cubic Al3Sc (#221), (211) surface, outer planes as cut: Al2/AlSc/Al2/AlSc at depths of 0.0/0.8/1.7/2.5 Å by r2SCAN+rVV10//rev-vdW-DF2 (remark: not checked against measurements) → work function 4.24 eV
monoclinic CuAl (#12), (110) surface, outer planes as cut: Al/Cu/Al/Cu at depths of 0.0/0.5/0.8/1.0 Å, axes: 12.1 × 4.1 × 6.9 Å by rev-vdW-DF2 (remark: not checked against measurements) → work function 4.61 eV
Rh(111) with a quarter monolayer of N by PBEsol (remark: the added element's arrangement is assumed) → work function 5.68 eV
NiSi2, (021) surface, fluorite structure, unreconstructed, terrace ending in a whole Si-Ni-Si layer, vicinal to (111), second lowest-energy edge termination in PBEsol at midway chemical potentials, whose least coordinated atom is Ni with 4 neighbours, with 1 fewer Si atom per period than the crystal and its terraces would have by PBEsol (remark: not checked against measurements) → work function 4.51 eV
one layer of pseudomorphic Mo on Ru(0001) by RPBE (remark: the added element's arrangement is assumed) → work function 4.75 eV
Cu/W(110) surface alloy with 0.25 ML Cu in the top layer by PBEsol (remark: the added element's arrangement is assumed) → work function 4.75 eV
hexagonal VSi2 (#180), (11-22) surface, outer planes as cut: VSi2/VSi2/VSi/Si at depths of 0.0/0.3/0.6/0.7 Å by rev-vdW-DF2 (remark: not checked against measurements) → work function 4.74 eV; vs experimental value: VSi2 (P6222): work function = 3.2 eV (298 K)
cubic Mo (#229), (320) surface, non-reconstructed, misoriented from the (110) plane by LDA on rescaled PBEsol geometries (remark: not checked against measurements) → work function 4.59 eV; vs experimental value: Mo (bcc, Im-3m): work function = 4.4 eV (polycrystal)
WSi2, (2 1 -1) surface, C11b structure, unreconstructed, vicinal to (110), second lowest-energy edge termination in PBEsol at midway chemical potentials, whose least coordinated atom is Si with 5 neighbours, with 1 more Si atom per period than the crystal and its terraces would have by PBEsol (remark: not checked against measurements) → work function 5.08 eV
orthorhombic Rh2Si (#62), (111) surface, outer planes as cut: Si/Si/Rh/Rh at depths of 0.0/0.2/0.3/0.5 Å, axes: 5.5 × 3.9 × 7.4 Å by rev-vdW-DF2 (remark: not checked against measurements) → work function 4.82 eV
Ga/Ir(111) surface alloy with 0.25 ML Ga in the top layer by RPBE (remark: the added element's arrangement is assumed) → work function 5.00 eV
orthorhombic TiSi2 (#70), (010) surface, outer planes as cut: Si/Ti/Si/Si at depths of 0.0/0.7/1.4/2.1 Å, axes: 4.8 × 8.3 × 8.5 Å by RPBE//rev-vdW-DF2 (remark: not checked against measurements) → work function 4.40 eV; vs experimental value: TiSi2 (Fddd): work function = 3.95 eV
trigonal Ni2Al3 (#164), (10-11) surface, outer planes as cut: Al/Al2/Ni/Ni at depths of 0.0/0.1/1.4/1.5 Å, axes: 4.0 × 4.0 × 4.9 Å by r2SCAN+rVV10//rev-vdW-DF2 (remark: not checked against measurements) → work function 3.71 eV
NiAl (Pm-3m), (5 4 -1) surface, unreconstructed, vicinal to (110) by RPBE on rescaled PBEsol geometries (remark: not checked against measurements) → work function 4.51 eV
tetragonal CuAl2 (#140), (111) surface, outer planes as cut: Al/Al2/Al/Cu2 at depths of 0.0/0.6/1.2/1.4 Å, axes: 6.0 × 6.0 × 4.9 Å by r2SCAN+rVV10//rev-vdW-DF2 (remark: not checked against measurements) → work function 4.27 eV
orthorhombic ScSi (#63), (110) surface, outer planes as cut: Si/Si/Sc/Sc at depths of 0.0/0.6/1.6/2.7 Å, axes: 4.0 × 9.9 × 3.7 Å by optB88-vdW//rev-vdW-DF2 (remark: not checked against measurements) → work function 5.08 eV
MoSi2, (320) surface, C11b structure, unreconstructed, vicinal to (110) by PBEsol (remark: not checked against measurements) → work function 4.45 eV
hexagonal Co (#194), (01-14) surface, non-reconstructed, misoriented from the (0001) plane by r2SCAN+rVV10 on rescaled PBEsol geometries (remark: not checked against measurements) → work function 4.53 eV; vs experimental value: Co (phase not stated): work function = 5 eV (clean surface in vacuum)
cubic Cu (#225), (112) surface, non-reconstructed, misoriented from the (111) plane by PBEsol (remark: not checked against measurements) → work function 4.64 eV; vs experimental value: work function = 4.53 eV (fcc, (112) face)
cubic TiN (#225), (9 -1 1)-oriented surface, unreconstructed stepped surface with (100) terraces, edge termination ranked second in stability by PBEsol at midpoint chemical potentials, minimum coordination number 3 (on Ti), N-deficient by 0.5 atoms per period vs. bulk and terraces by PBEsol (remark: not checked against measurements) → work function 3.17 eV
bare tetragonal W2N(001), of the β-Mo2N type by PBEsol on r2SCAN+rVV10 geometries (remark: the surface is metastable, as it has a lower form) → work function 3.99 eV
IrSi (Pnma), (111) surface, outer planes as cut: Ir/Ir/Si/Ir at depths of 0.0/0.2/1.1/1.3 Å, axes: 5.6 × 3.3 × 6.3 Å by rev-vdW-DF2 (remark: not checked against measurements) → work function 5.13 eV; vs experimental value: IrSi (Pnma): work function = 5.08 eV (photoemission in UHV)
CoSi2 (Fm-3m), (100) surface, fluorite-type structure, 15.9 Å slab, with a stepped cut in a cell of 5.31 × 5.31 Å by r2SCAN (remark: r2SCAN probably overstates the clean faces' magnetism) → work function 3.96 eV; vs experimental value: CoSi2 (Fm-3m): work function = 4.62 eV (polycrystal)
niobium(110) by RPBE → work function 4.35 eV
cubic Al (#225), (335) surface, non-reconstructed, misoriented from the (111) plane by RPBE on rescaled PBEsol geometries (remark: not checked against measurements) → work function 4.08 eV; vs experimental value: Al (fcc, Fm-3m): work function = 4.08 eV
orthorhombic NiSi (#62), (201) surface, outer planes as cut: Ni/Si/Ni/Ni at depths of 0.0/0.2/0.3/1.1 Å, axes: 5.2 × 3.4 × 5.6 Å by RPBE//rev-vdW-DF2 (remark: not checked against measurements) → work function 4.52 eV; vs experimental value: NiSi (Pnma): work function = 4.82 eV
TiSi (Pnma), (010) surface, axes: 6.5 × 3.6 × 5.0 Å by RPBE//rev-vdW-DF2 (remark: not checked against measurements) → work function 3.85 eV
cubic Mo3Al (#223), (210) surface, outer planes as cut: Al/Mo/AlMo4/Mo at depths of 0.0/0.6/1.1/1.7 Å by rev-vdW-DF2 (remark: not checked against measurements) → work function 4.52 eV
tetragonal VAl3 (#139), (103) surface, outer planes as cut: Al/Al/V/Al at depths of 0.0/0.6/1.1/1.7 Å, axes: 3.8 × 3.8 × 8.3 Å by rev-vdW-DF2 (remark: not checked against measurements) → work function 4.48 eV
RuAl (Pm-3m), (210) surface, unreconstructed, vicinal to (110), lowest-energy edge termination in PBEsol at midway chemical potentials, whose least coordinated atom is Al with 8 neighbours, with 0.5 more Al atoms per period than the crystal and its terraces would have by LDA on rescaled PBEsol geometries (remark: not checked against measurements) → work function 4.52 eV
hexagonal Ti5Si3 (#193), (10-10) surface, outer planes as cut: Si2/Ti2/Ti2/Ti2Si2 at depths of 0.0/0.4/0.9/2.5 Å by r2SCAN+rVV10//rev-vdW-DF2 (remark: not checked against measurements) → work function 4.67 eV; vs experimental value: Ti5Si3 (P63/mcm): work function = 3.71 eV
cubic HfN (#225), (100) surface, slab thickness 15.8 Å, 1×1 surface unit cell, geometry optimized, interplanar distance at the cut 2.26 Å, mixed Hf/N termination on both faces by r2SCAN → work function 2.10 eV; vs experimental value: HfN (Fm-3m): work function = 3.7 eV